DFT results

formula, space group, case, method, remark, result, measured
orthorhombic SnHgSTe, Pmn21, -, LDA, -, cell volume per atom 28.2 Å^3/atom, -
rhombohedral CdSnAs2, R-3m, -, r²SCAN, -, cell volume per atom 22.8 Å^3/atom, -
hexagonal KCaCO3F, P-6m2, +2% biaxial strain in the (0001) plane, revTPSS, doubtful, mh* (harmonic average over directions) 1.571 m₀, -
rock salt CsBr, -, -, HSE06@PBE, -, calculated energy gap 5.57 eV, CsBr (Pm-3m): band gap 7.3 eV
tetragonal La2MoFeSn2, P-4m2, -, PBE, -, "near-Fermi-level density of states (DOS, window half-width ≈ 0.2 eV) 1.349 states/eV per atom; spin polarization near the Fermi level -34.24 %; highest spin moment of any atom 2.233 μB", -
tetragonal TaWAl6, P4/mmm, -, EAM (force field), -, stiffness matrix element C44 48.46 GPa, -
tetragonal Sr2HfSnO6, P4/m, -, LDA, doubtful: it includes the strain energy of another functional's geometry, ΔHf -3.23 eV atom⁻¹, -
KFeSe2, C2/c, -, PBEsol, -, net magnetization 0.00 μB per atom, -
Bi2FeAlO6, R3, -, PBE, -, unit-cell edge length a 5.549 Å; cell parameter along the c axis 13.87 Å; density 8.036 g cm⁻³; mean nearest-neighbour distance 2.009 Å; smallest first-neighbour distance of iron 1.967 Å; largest Fe–ligand distance in the first coordination shell 2.198 Å, -
trigonal CdZn2S3, P3m1, -1.2% uniaxial strain along [1-100], PBE, -, calculated energy gap 1.35 eV, -
orthorhombic Hf2TiNb2N5, Immm, -, PBEsol, -, calculated energy gap 0.00 eV, -
tetragonal NaLaHf2O6, I-42m, +1% uniaxial strain along [001], SevenNet-l3i5 (machine-learned potential), -, cell volume per atom 13.6 Å^3/atom, -
tetragonal YAu2, I4/mmm, -, PBEsol, -, "near-Fermi-level density of states (DOS, window half-width ≈ 0.2 eV) 0.358 states/eV per atom; Fermi-surface average of vF 6.455 10⁵ m/s", -
cubic CrP, Fm-3m, -, PBE, -, cell volume per atom 14.6 Å^3/atom, CrP (Pnma): volume 12.47 Å³/atom (diffraction)
monoclinic Li2MnFeO4, P2, -0.5% biaxial strain in the (001) plane, PET-OMat-S (machine-learned potential), -, E(ε) − E(0) 0.294 meV atom⁻¹; mean in-plane stress (negative in compression) -0.997 GPa, -
monoclinic TaNb3N4, Pm, +1% uniaxial strain along [010], r²SCAN, -, calculated energy gap 0.00 eV, -